DFT results

Crystal  Space group  System  Method  Result  observed
2H-tungsten diselenide  -  -2.25% biaxial strain in the (0001) plane, other dimensions held  PBE+D3(BJ)  computed E_gap 0.9 eV  unstrained WSe2 (2H, P63/mmc): band gap 1.2 eV
wurtzite cadmium sulfide  -  -  PET-MAD-S 1.6 (machine-learned potential)  elastic modulus C44 12.45 GPa; Poisson's ratio from the Hill-averaged bulk and shear moduli 0.388; polycrystalline P-wave velocity 4.140 km/s; polycrystalline transverse sound velocity 1.774 km/s; ΘD (elastic) 203.2 K  C44 15 GPa, Poisson's ratio 0.38, longitudinal speed of sound 4500 m/s (hexagonal, point group 6mm, single crystal, extensional mode), transverse speed of sound 1800 m/s (hexagonal, class 6mm, piezoelectrically stiffened shear mode v4D), Debye temperature 219 K (wurtzite, 0 K)
Sr2AsH  P4/mmm, #123  -3% biaxial strain in the (001) plane  DFT-PBE  cell volume per atom 25 Å³ per atom  -
K4P3Br3  Cm, #8  -  DFT-PBE  computed E_gap 1.9 eV  -
NaCdCrF6  P-31c  -  DFT (r2SCAN)  highest spin moment of any atom 2.870 Bohr magnetons  -
HfSiC2  P3m1, #156  -1% biaxial strain in the (11-20) plane  optB88-vdW  computed E_gap 0.9 eV  -
HfVO4  P-4m2, #115  -  PET-OMat-S (machine-learned potential)  lowest zone-center optical phonon frequency (negative if imaginary) -69.65 cm^-1  -
SnMoO5  P21/m, #11  -  HSE06@PBE  computed E_gap 4.1 eV  -